Simulation summary

Calculations on tetragonal InPd5Co4 in #123 with r²SCAN yield a bulk modulus of 166 GPa.

Calculations on hexagonal InSe (indium(II) selenide) in #186 with rVV10 yield a bulk modulus of 28 GPa. As measured, InSe (3-layer polytype, R3m) has a bulk modulus of 24 GPa (single crystal, single-crystal X-ray diffraction under pressure).

With r²SCAN, we obtain for orthorhombic PtRh5TaTi in #25 a bulk modulus of 271 GPa.

Calculations on orthorhombic NiTa5 in #65 with EAM (force field) yield a bulk modulus of 161 GPa.

Calculations on IrPt12Ga3 in P4/mmm with SevenNet-0 (machine-learned potential) yield a bulk modulus of 229 GPa.

Calculations on orthorhombic In4AlPBi4 in #44 with PET-OMAD-S (machine-learned potential) yield a bulk modulus of 40 GPa.

Calculations on cubic WV6Si in #200 with PBEsol yield a bulk modulus of 213 GPa.

With PBEsol, we obtain for tetragonal CaRb2F2I2 in #139 a bulk modulus of 20 GPa.

Calculations on cubic MgSr2SO6 in #225 with SevenNet-0 (machine-learned potential) yield a bulk modulus of 148 GPa.

Calculations on tetragonal Ni12PtFe3 in #123 with r²SCAN yield a bulk modulus of 212 GPa.

With HSE06, we obtain for CuTi4Al5 in P4/mmm a bulk modulus of 122 GPa.

Calculations on orthorhombic Ag2Ba in #74 (fixed BaZn2 cell) with r²SCAN yield a bulk modulus of 55 GPa.